2H-CuYO₂ (P6₃/mmc), -0.8% uniaxial strain along [0001] | PBEsol+U | strain energy: 0.718 meV atom⁻¹ | applied uniaxial stress (σ > 0 for tension): -1.746 GPa
TlKI₂ (R3m) | WC | hole effective mass (harmonic mean over directions): 1.202 m₀ | polycrystalline shear modulus in the Voigt-Reuss-Hill approximation: 5.52 GPa | isotropic Young's modulus in the Voigt–Reuss–Hill (VRH) scheme: 14.74 GPa | elastic tensor component C11: 18.20 GPa | elastic tensor component C12: 11.10 GPa
Nb₂LuYO₈ (I-4) | HSE06 | formation energy per atom: -3.3 eV per atom
Ir₂ZrHfCa (I-4m2) | AM05 | density of electronic states g(E) within roughly 0.4 eV on either side of the Fermi level: 0.634 states/eV per atom
SnIn₂ZnN₄ (I-4) | mBJ | conduction-band effective mass: 0.10 m₀
HfNbCN (I-4m2) | MACE-MPA-0 (machine-learned potential) | elastic tensor component C44: 133.6 GPa | polycrystalline Poisson's ratio ν (Hill average): 0.265 | polycrystalline longitudinal sound velocity: 6.931 km s⁻¹ | polycrystalline shear wave velocity: 3.921 km s⁻¹ | elastic Debye temperature θ_D: 573.9 K
ZrV2C (P63/mmc) | HSE06 | formation energy per atom: -0.3 eV per atom
ordered AlP₀.₇₅As₀.₂₅ (Amm2), -4.5% biaxial strain in the (010) plane | r2SCAN | calculated minimum direct energy gap: 0.877 eV
AlCd₂CuS₄ (I-4) | PET-OMAD-S (machine-learned potential) | minimum optical phonon frequency ω_min at the Γ point (imaginary modes negative): 62.01 cm^-1
Ta₂Ca₃O₈ (C2/m) | r²SCAN+D3(BJ)-ATM | static ε_r: 16
Al₃Co₄Si (P4/mmm) | PBEsol | minimum optical phonon frequency ω_min at the Γ point (imaginary modes negative): 127.0 cm^-1
baddeleyite-type NbNO | PBEsol | highest Γ-point phonon frequency of the simulation cell: 794.0 cm^-1
GaCdAsSe (R3m) | PBEsol | minimum optical phonon frequency ω_min at the Γ point (imaginary modes negative): 42.71 cm^-1
VAl2F4 (I4/mmm) | HSE06 | elastic tensor component C11: 157.4 GPa | elastic tensor component C12: 36.84 GPa | elastic tensor component C13: 15.03 GPa | elastic tensor component C33: 139.0 GPa | elastic tensor component C44: 19.15 GPa | maximum local spin moment: 1.902 Bohr magnetons
SnOsNbLi (F-43m) | PBEsol | polycrystalline Poisson's ratio ν (Hill average): 0.306 | polycrystalline longitudinal sound velocity: 5.149 km s⁻¹ | polycrystalline shear wave velocity: 2.722 km s⁻¹ | elastic Debye temperature θ_D: 362.8 K
Hg₆MgSe₅Te₂ (R3m) | SevenNet-l3i5 (machine-learned potential) | formation energy per atom: -0.3 eV per atom
SrCa3Cd2O6 (C2) | HSE06 | formation energy per atom: -2.3 eV per atom
FeNiAl2 (P4/mmm), on the lattice of FePdAl2 | r2SCAN | density of electronic states g(E) within roughly 0.2 eV on either side of the Fermi level: 0.491 states/eV per atom | average Fermi velocity: 3.286 10⁵ m/s
AgCu2AsS4 (Pmn21) | HSE06 | highest Γ-point phonon frequency of the simulation cell: 401.1 cm^-1
ordered SrS₀.₅Te₀.₅ (P4/nmm) | r2SCAN (remark: without LO-TO splitting) | maximum zone-center phonon frequency (no LO-TO splitting): 271 cm^-1
AlYBa₂O₅ (Imma) | LDA | calculated minimum direct energy gap: 2.873 eV
ordered Hg₀.₂Cd₀.₈S₀.₂Se₀.₈ (Imm2) | r2SCAN | conduction-band effective mass: 0.08 m₀
Cd₃Zn₂MgSe₃Te₃ (Cm) | HSE06 | formation energy per atom: -0.7 eV per atom
ordered CdSe₀.₅Te₀.₅ (I-42d), at 2 GPa | bond-order (force field) (remark: without LO-TO splitting) | maximum zone-center phonon frequency (no LO-TO splitting): 236 cm^-1
LuFCl₂ (C2/c) | TASK | calculated band gap: 6.6 eV
Mo₃TiS₄Te₄ (P3m1), -0.5% uniaxial strain along [11-20] | r2SCAN | density of electronic states g(E) within roughly 0.4 eV on either side of the Fermi level: 0.320 states/eV per atom
ilmenite-type TiMgO₃, -4.5% uniaxial strain along [0001] | rigid-ion Morse (force field) | mean atomic volume: 10 Å³/atom [lab value: unstrained TiMgO3 (R-3): volume = 10.25 Å³/atom (diffraction)]
BaSe₂Te (Cc) | PET-MAD-S 1.6+D3(BJ) (machine-learned potential) (remark: doubtful: it relaxed to a cell whose proportions differ from the given one's by over 8%) | mean atomic volume: 37 Å³/atom
NbSiAs (P4/nmm), -2% biaxial strain in the (110) plane | PBEsol | electron-phonon interaction constant lambda: 0.192 | electronic MFP λ_e (T = 300 K): 13.13 nm
ordered GeAs₀.₂₅P₀.₇₅ (I4mm), at 6 GPa | PBEsol | density of electronic states g(E) within roughly 0.2 eV on either side of the Fermi level: 0.204 states/eV per atom
ordered RbNa₀.₅Li₀.₅Se (P-4m2) | HSE06 | calculated band gap: 3.2 eV
blue gold (In₂Au) | RPA@r²SCAN | formation energy per atom: -0.2 eV per atom [lab value: formation enthalpy = -18 kcal/mol (298.15 K)]